## CaMnSiCO6 (space group R3)
PET-OMat-S (machine-learned potential) results
bulk modulus: 77 GPa

## trigonal Mg6CaSr2N6 (space group P-31m)
DFT-r2SCAN results
ρ: 3.535 g/cm³
average nearest-neighbor distance: 2.245 angstrom
a: 6.211 angstrom
unit-cell edge length c: 6.259 angstrom
average bond length from Sr to its 6 closest atoms: 2.709 angstrom
average bond length from Ca to its 6 closest atoms: 2.688 angstrom

## triclinic V5NbHf2S12 (space group P1), +2.4% biaxial strain in the (001) plane
MACE-MPA-0 (machine-learned potential) results
remark: without LO-TO splitting
top zone-centre optical mode: 382 cm-1

## rock-salt magnesia, +1.5% uniaxial strain along [111]
DFT (LDA) results
theoretical direct band gap: 4.617 eV
experiment: unstrained MgO (Fm-3m): band gap 7.8 eV (direct)

## HfZr3Mo4N4 (space group I4mm)
DFT-PBEsol results
bulk modulus: 266 GPa

## cubic Al2MnV (space group F-43m)
optB86b-vdW results
atomic volume: 12.8 Å³/atom

## orthorhombic SnCl3Br (space group Pmn2_1)
HSE06+D3 results
remark: without LO-TO splitting
top zone-centre optical mode: 391 cm-1

## NaSr2AcTe2Se2 (space group P2/m)
DFT-PBEsol results
remark: doubtful
static dielectric constant κ: 14.7

## trigonal Al2BPAs2 (space group P3m1)
DFT-PBEsol results
atomic volume: 19.0 Å³/atom

## tetragonal ordered CuIn0.5Al0.5Se2 (space group I-4), +1.5% biaxial strain in the (001) plane, other dimensions held
DFT-r2SCAN results
minimum optical phonon frequency ω_min at the Γ point (imaginary modes negative): 61.14 cm-1

## cubic PtHfBa2O6 (space group Fm-3m)
r²SCAN-L results
remark: doubtful
harmonic average of the effective mass of holes over crystal directions: 2.051 m_e

## hexagonal Al3MnTiHf2 (space group P6mm), -2% uniaxial strain along [11-20]
r²SCAN+rVV10 results
remark: doubtful
theoretical energy band gap: 0.00 eV

## orthorhombic SnWO4 (space group Pnna), +1.5% biaxial strain in the (100) plane
DFT-r2SCAN results
atomic volume: 14.1 Å³/atom
experiment: unstrained SnWO4 (Pnna): volume 13.65 Å³/atom (diffraction)

## Ba3CaS4 (space group P4/mmm)
DFT-PBEsol results
static dielectric constant κ: 32.1

## tetragonal Al3AgCo2 (space group P4/mmm)
DFT (LDA) results
ΔH_f: -0.48 eV/atom

## tetragonal InCdCa2 (space group P4/mmm)
PET-OMat-S (machine-learned potential) results
remark: without LO-TO splitting
top zone-centre optical mode: 152 cm-1

## Pb4SnTe5 (space group Immm)
PET-OMAD-S (machine-learned potential) results
bulk modulus: 40 GPa

## orthorhombic HfSiC2 (space group Pmc2_1), -3.6% biaxial strain in the (001) plane, other dimensions held
TASK results
theoretical direct band gap: 0.854 eV

## tetragonal AuLiZn6Pt4 (space group I4/mmm)
MACE-MPA-0 (machine-learned potential) results
minimum optical phonon frequency ω_min at the Γ point (imaginary modes negative): 52.39 cm-1

## tetragonal LiK2OCl (space group P4/mmm)
DFT (LDA) results
electron band mass: 0.44 m_e

## L12 Ni3Ge (space group Pm-3m), -4.5% biaxial strain in the (111) plane
CHGNet 0.3.0 (machine-learned potential) results
remark: without LO-TO splitting
top zone-centre optical mode: 288 cm-1

## monoclinic ordered Cu2Sn0.5Si0.5S3 (space group Cm), -2.4% biaxial strain in the (001) plane
GW (G0W0@PBEsol) results
theoretical direct band gap: 0.988 eV
experiment: unstrained Cu2Sn0.5Si0.5S3 (alloy, Cc): band gap 1.4 eV

## Sc3S2 (space group R-3m), +1.2% uniaxial strain along [0001]
DFT-r2SCAN results
theoretical energy band gap: 0.00 eV

## Pd5Sn7 (space group I4mm), -3% uniaxial strain along [100]
DFT-r2SCAN results
atomic volume: 20.9 Å³/atom

## monoclinic MoTaGe2Si2 (space group C2/m)
DFT-PBEsol results
atomic volume: 14.6 Å³/atom

## orthorhombic ZnRhSr (space group Imma)
DFT-PBEsol results
longitudinal acoustic velocity (polycrystalline average): 4.031 km s⁻¹
transverse acoustic velocity v_T in polycrystalline form: 1.993 km s⁻¹
Debye temperature derived from elastic moduli: 249.4 K

## rock-salt zirconium monocarbide, -1.5% biaxial strain in the (110) plane
DFT-r2SCAN results
minimum optical phonon frequency ω_min at the Γ point (imaginary modes negative): 400.8 cm-1

## TiZn5Sb (space group P4/mmm)
DFT-HSE06 results
mean density of states in a window of roughly ±0.2 eV centred on E_F: 0.442 states/eV per atom

## monoclinic ordered BiSeBr0.75Cl0.25 (space group Cm)
PET-MAD-S 1.6+D3(BJ) (machine-learned potential) results
bulk modulus: 23 GPa

## tetragonal Au2BaBAs (space group I4mm)
DFT-HSE06 results
mean density of states in a window of roughly ±0.2 eV centred on E_F: 0.269 states/eV per atom

## tetragonal ordered YTe0.5Se1.5 (space group P-4m2)
DFT-HSE06 results
mean density of states in a window of roughly ±0.2 eV centred on E_F: 0.152 states/eV per atom

## Sr2Fe2OS2Cl2 (space group I4/mmm), +2% uniaxial strain along [001]
MACE-MPA-0 (machine-learned potential) results
minimum optical phonon frequency ω_min at the Γ point (imaginary modes negative): -42.34 cm-1